Crystal & Space group & System & measured & Theory & Remark & Result \\
\hline
TiAl2 & - & (001) film, about 12 Å thick, with Si for the outermost Al & - & PBE & - & density of states at the Fermi energy 0.557 states/eV per atom \\
CsCl-type CoFe & - & - & ordered moment = 3 μB (B2, for Fe, ordered alloy, approximate value, polarised neutron diffraction) & PBE & - & density of states at the Fermi energy 0.734 states/eV per atom; average Fermi velocity 3.410 10⁵ m/s; spin polarization around the Fermi energy -60.78 %; maximum site-projected spin moment 2.809 μ_B \\
fcc Ni (001) surface & - & 21.1 Å film & - & LDA & doubtful & density of states at the Fermi energy 1.873 states/eV per atom \\
rhombohedral S$_2$Ta & R$\bar{3}$m & 2D sheet, 1 layer & - & rSCAN & - & density of states at the Fermi energy 0.453 states/eV per atom \\
rhombohedral GaSTeTl & R3m & 2D sheet, 1 layer & - & PBEsol+D3(BJ)-ATM & - & density of states at the Fermi energy 0.305 states/eV per atom \\
orthorhombic ordered NiGe$_{0.5}$Si$_{0.5}$ (010) surface & Pmc2$_1$ & 11.2 Å film & - & r2SCAN+rVV10 & doubtful & density of states at the Fermi energy 0.540 states/eV per atom \\
orthorhombic B$_2$CoNi (100) surface & Pmn2$_1$ & 4.5 Å film & - & LDA & - & density of states at the Fermi energy 0.725 states/eV per atom \\
monoclinic ordered W$_{0.5}$Mo$_{0.5}$Te$_2$ & Pm & 2D sheet, 1 layer & - & optB88-vdW & - & density of states at the Fermi energy 0.195 states/eV per atom \\
monoclinic NbTa$_5$ & P2/m & - & - & WC & - & density of states at the Fermi energy 1.269 states/eV per atom \\
orthorhombic GeNiPtSi & Pmc2$_1$ & - & - & PBEsol & - & density of states at the Fermi energy 0.267 states/eV per atom \\
tetragonal Co$_2$NiSi$_6$ (100) surface & I4/mmm & 3.8 Å film & - & r2SCAN & - & density of states at the Fermi energy 0.444 states/eV per atom \\
GeSiW & - & (110)-cut slab, about 14 Å thick & - & r2SCAN & - & density of states at the Fermi energy 0.537 states/eV per atom \\
orthorhombic NiPtSi$_2$ (010) surface & Pmn2$_1$ & 10.8 Å film & - & PBE & - & density of states at the Fermi energy 0.288 states/eV per atom \\
hexagonal NbSSe & P6$_3$mc & 2D sheet, 2 layers & - & PBE+D3(BJ) & - & density of states at the Fermi energy 0.983 states/eV per atom \\
cubic Ag (110) surface & Fm$\bar{3}$m & 8.6 Å film & - & LDA & - & density of states at the Fermi energy 0.335 states/eV per atom \\
CaF2-type CoSi$_2$ (111) surface & - & 9.3 Å film & - & PBE & - & density of states at the Fermi energy 0.703 states/eV per atom \\
monoclinic FeNbSe$_4$ & Cm & 2D sheet, 5 layers & - & LDA & doubtful & density of states at the Fermi energy 0.358 states/eV per atom \\
B20 NiSi (001) surface & P2$_1$3 & 11.2 Å film & - & PBE & - & density of states at the Fermi energy 0.323 states/eV per atom \\
rhombohedral SSbScTe$_2$ & R3m & 2D sheet, 3 layers & - & PBE+D3(BJ) & - & density of states at the Fermi energy 0.228 states/eV per atom \\
L12 FeNi$_3$ (111) surface & Pm$\bar{3}$m & 8.1 Å film & - & PBEsol & doubtful & density of states at the Fermi energy 0.842 states/eV per atom; spin polarization around the Fermi energy -66.96 % \\
rocksalt AlAs (001) surface & Fm$\bar{3}$m & 13.1 Å film & - & PBEsol & doubtful & density of states at the Fermi energy 0.372 states/eV per atom \\
LuZrAu4 & C2/m & (100) surface, 17.8 Å film & - & r2SCAN & doubtful & density of states at the Fermi energy 0.503 states/eV per atom \\
hexagonal Se$_2$Ta & P6$_3$/mmc & 2D sheet, 1 layer & - & PBE+D3(BJ) & - & density of states at the Fermi energy 0.905 states/eV per atom \\
monoclinic CoPdSi$_2$ & P2$_1$ & - & - & r2SCAN & - & density of states at the Fermi energy 0.420 states/eV per atom \\
fcc Co & - & - & Co (cubic close-packed (fcc), nanocrystalline, Fm-3m): ordered moment = 1.8 μB (film, 21.6 nm, for Co, 300 K, SQUID magnetometry) & r2SCAN & - & density of states at the Fermi energy 0.621 states/eV per atom; average Fermi velocity 5.589 10⁵ m/s; spin polarization around the Fermi energy -58.76 %; maximum site-projected spin moment 1.963 μ_B \\
trigonal HfSeTe & P3m1 & 2D sheet, 3 layers & - & PBE & - & density of states at the Fermi energy 0.221 states/eV per atom \\
MgTiAgTl & - & (110) film, about 10 Å thick, with Pb for the outermost Tl & - & PBE & doubtful & density of states at the Fermi energy 0.762 states/eV per atom \\
tetragonal InP & P4/nmm & 2D sheet, 2 layers & - & LDA & doubtful & density of states at the Fermi energy 0.180 states/eV per atom \\
trigonal C$_3$GeSiSn$_3$ & P3m1 & - & - & revPBE & - & density of states at the Fermi energy 0.201 states/eV per atom \\
rhombohedral ordered Ga$_{0.125}$Al$_{0.875}$ (11$\bar{2}$0) surface & R$\bar{3}$m & 4.1 Å film & - & LDA & - & density of states at the Fermi energy 0.432 states/eV per atom \\
PtCu5 & C2/m & - & - & PBEsol & - & density of states at the Fermi energy 0.363 states/eV per atom \\
cubic NiSi$_2$ (111) surface & Fm$\bar{3}$m & 6.2 Å film & - & PBE & - & density of states at the Fermi energy 0.606 states/eV per atom \\